Computed values

[PBE+U] RbBaCrO3 (space group Cmce, no. 64): unit cell dimension a = 5.962 Å, unit-cell edge length b = 11.77 Å, cell parameter along the c axis = 13.18 Å
[LDA] spinel magnesium orthosilicate, under uniaxial strain of -0.8% in the [110] direction: hole effective mass (harmonic mean over directions) = 2.173 mₑ, strain energy per atom = 0.568 meV atom⁻¹, σ_uniaxial (tensile > 0) = -2.513 GPa
[WC] TaHfN2 (space group P4/mmm, no. 123) (remark: doubtful): mean density of states in a window of roughly ±0.2 eV centred on E_F = 0.357 states/eV per atom
[LDA] C40 tungsten disilicide (remark: without LO-TO splitting): highest optical phonon frequency at Γ = 425 cm^-1 [experiment: WSi2 (I4/mmm): highest zone-centre phonon = 450 cm⁻¹ (film, Raman scattering)]
[MACE-MPA-0 (machine-learned potential)] Cs2MoHgF6 (space group Fm-3m, no. 225): volume = 25.8 A^3/atom
[PBEsol] zinc-blende GaSb (space group F-43m): Vickers hardness (empirical model) = 4.605 GPa, longitudinal wave speed c_L in a polycrystal = 4.052 km s⁻¹, polycrystalline shear wave velocity = 2.340 km s⁻¹, Debye temperature from elastic constants = 253.1 K [experiment: Knoop hardness = 448 kgf/mm², or 4.39 GPa (single crystal), longitudinal speed of sound = 4.26 km/s (298 K), transverse speed of sound = 2.52 km/s, Debye temperature = 266 K]
[LDA+U] Pb2CuCdO4 (space group P4/mmm, no. 123): mean density of states in a window of roughly ±0.2 eV centred on E_F = 0.108 states/eV per atom
[r2SCAN] NbWAl6 (space group P4/mmm, no. 123), under 12 GPa pressure: volume = 14.3 A^3/atom
[r2SCAN+rVV10] BaZnF4 (barium zinc fluoride) (space group Cmc2_1, no. 36): calculated minimum direct band gap = 5.380 eV
[PBE] LiOsCa2O6 (space group Fm-3m, no. 225): mean density of states in a window of roughly ±0.2 eV centred on E_F = 0.433 states/eV per atom
[LDA] beta-silicon nitride, relaxed from P63/m: volume = 10.4 A^3/atom [experiment: volume = 10.42 Å³/atom (diffraction)]
[PET-MAD-S 1.6 (machine-learned potential)] CsCl-type TaMo: longitudinal wave speed c_L in a polycrystal = 4.560 km s⁻¹, polycrystalline shear wave velocity = 2.361 km s⁻¹, Debye temperature from elastic constants = 307.4 K